Calculated properties

| compound | space group | functional | calculated bandgap [eV] | observed |
|---|---|---|---|---|
| gallium orthophosphate | Cc | r²SCAN0 | 8.1 | GaPO4 (P3121): band gap 7.1 eV |
| LiTiP2Se6 | R3 | r²SCAN+rVV10 | 0.6 | - |